Computed values

When Ga3P2As [I-4m2, No. 119] is calculated with HSEsol, the theoretical band gap is 2.05 eV. When Ta3WC4 [C2/m] (+1.5% biaxial strain in the (001) plane) is calculated with PBEsol, the theoretical band gap is 0.00 eV. When WSi2 (hexagonal, P6222) is measured, the band gap is 0.4 eV (film, resistivity vs temperature). We ran WC on tetragonal WSi2 (ε_[100] = -2%, uniaxial) and found that its theoretical band gap is 0.00 eV. Experimentally, HGaO2 (Pnma) has a band gap of 4.9 eV (nanostructure, UV-vis absorption). We ran HSE06@PBE on α-HGaO2 (ε_[010] = +1.5%, uniaxial) and found that its theoretical band gap is 5.22 eV. When Pd2GeSi [P4mm] (+1.5% shear strain between [110] and [001]) is calculated with PBE, the theoretical band gap is 0.00 eV. Experimentally, CuAl0.5Ga0.5O2 (alloy, R-3m) has a band gap of 2.84 eV (optical absorption). We ran GW (G0W0@PBE) on Cu2GaAlO4 [P2/m] and found that its theoretical band gap is 2.61 eV. We ran HSE06 on Sc2AlGaO6 [R3] (+1.2% biaxial strain in the (0001) plane) and found that its theoretical band gap is 6.30 eV. We ran LDA on ordered In0.2Ga0.8P0.8Sb0.2 [R3m, No. 160] (ε_[0001] = -0.5%, uniaxial) and found that its theoretical band gap is 0.00 eV. When Sb3AsSe3 [R3m] (+2.4% uniaxial strain along [1-100]) is calculated with GW (G0W0@PBE), the theoretical band gap is 1.42 eV. We ran PBEsol on InGaPSb [R3m] (+2.25% uniaxial strain along [0001], other dimensions held) and found that its theoretical band gap is 0.00 eV. When ZnSnO2 [P4mm, No. 99] (external pressure of 4 GPa) is calculated with GW (G0W0@PBE), the theoretical band gap is 1.34 eV. In experiments on BN (P-6m2), the optical gap is 6.04 eV (deep-UV cryogenic micro-photoluminescence of the exciton). When BN [P-6m2] is calculated with GW (G0W0@PBE), the theoretical band gap is 5.77 eV. When Ti4Co3Ni5Sn4 [P-43m, No. 215] is calculated with PBEsol, the theoretical band gap is 0.00 eV. When Ta4VN5 [P-6m2, No. 187] (-1.6% biaxial strain parallel to (0001)) is calculated with r2SCAN, the theoretical band gap is 0.00 eV. When LaRu3As2 [P6/mmm, No. 191] (+1.6% biaxial strain parallel to (0001)) is calculated with LDA, the theoretical band gap is 0.00 eV. When InAl2N3 [Cmc21, No. 36] (+2% (001) biaxial strain, out-of-plane dimension fixed) is calculated with r2SCAN, the theoretical band gap is 2.47 eV. When Al4GeO8 [C2/m] is calculated with rSCAN, the theoretical band gap is 4.73 eV. When ScCrO3 [R3c, No. 161] is calculated with PBE, the theoretical band gap is 1.40 eV. When ordered Mg0.75Zn0.25O [Pmmm, No. 47] is calculated with GW (G0W0@PBE), the theoretical band gap is 5.26 eV. Experiment gives SnO2 (P42/mnm) a band gap of 3.6 eV (rutile, single crystal). When cassiterite (SnO2) is calculated with PBE, the theoretical band gap is 1.07 eV. Experimentally, CeN (Fm-3m) has a band gap of 0 eV (a metal, no gap). We ran PBE on CeN [Fm-3m, No. 225] and found that its theoretical band gap is 0.00 eV. We ran HSE06@PBE on a 2D slab of AgInI2 (uniaxially strained by +0.8% along a shortest lattice vector) and found that its theoretical band gap is 2.78 eV. When Ga3Al2As4Sb [R3m] (+1.6% biaxial strain in the (0001) plane) is calculated with HSE06, the theoretical band gap is 0.56 eV. We ran HSE06 on ScNbP2I2 [Pm] and found that its theoretical band gap is 1.10 eV.